DFT results

DFT (PBE) run on CsNa2MnS4 (I-42m) finished: volume = 28.4 Å³ per atom
DFT (PBE) run on Na2Co3S6 (P-31m) finished: volume = 17.7 Å³ per atom
r2SCAN meta-GGA run on BiCuF6 (P21/c) finished: volume = 15.2 Å³ per atom
HSE06 hybrid DFT run on K2BeF4 (I-4) finished: volume = 18.7 Å³ per atom [experimental value: K2BeF4 (Pnma): volume 14.41 Å³/atom (diffraction)]
r²SCAN+rVV10 run on K3TlBr4 (Pm-3m) finished: volume = 35.2 Å³ per atom
r²SCAN+rVV10 run on AsSI (C2/m) finished: volume = 27.6 Å³ per atom
r2SCAN meta-GGA run on Ba4Al3B3O13 (P-43n) finished: volume = 15.0 Å³ per atom
DFT (PBE) run on KAs4O6Br (P6/mmm) finished: volume = 19.2 Å³ per atom [experimental value: volume 17.91 Å³/atom (diffraction)]
HSEsol run on K4Sb2Br3Cl9 (P-1) finished: volume = 30.6 Å³ per atom
r²SCAN+rVV10 run on CaV2O6 (C2/m) finished: volume = 13.4 Å³ per atom
r²SCAN+D3 run on OsC3O3I3 (P-1) finished: volume = 24.4 Å³ per atom
r2SCAN meta-GGA run on Ag3SCl (R3) finished: volume = 21.6 Å³ per atom